DFT results

Y2O2Te in I4/mmm by SevenNet-l3i5 (machine-learned potential) => cell volume per atom 20 Å³/atom
Pb2CGe in Cm by SevenNet-l3i5 (machine-learned potential) => cell volume per atom 26 Å³/atom
Ti3NbN4 (titanium niobium nitride) in P4/mmm, -1.2% uniaxial deformation along [110] by GFN1-xTB (tight binding) => cell volume per atom 9 Å³/atom
MnTaN2 (manganese tantalum nitride) in P-6m2 by WC (remark: not the ground state) => net magnetization 0.5 μB/atom
WMoCo6 intermetallic in P-6m2 by GGA-PBEsol => electronic DOS in a window of about ±0.2 eV centered on the Fermi energy 0.780 states/eV per atom, spin polarization around the Fermi energy -3.85 %, largest local magnetic moment (spin contribution) 0.323 μB
K2SnCl6 (potassium tin chloride) in Fm-3m by MACE-MPA-0+D3(BJ) (machine-learned potential) => cell volume per atom 27 Å³/atom [observed: volume 27.45 Å³/atom (diffraction)]
LuCo3B2 (lutetium cobalt boride) in P6/mmm, at the lattice parameters of LuOs3B2 by GGA-PBEsol => net magnetization 0.1 μB/atom
Ge3SiO8 in R-3, ε_biax = -1% in the (10-10) plane by HSE06@PBE => calculated E_g^dir 3.668 eV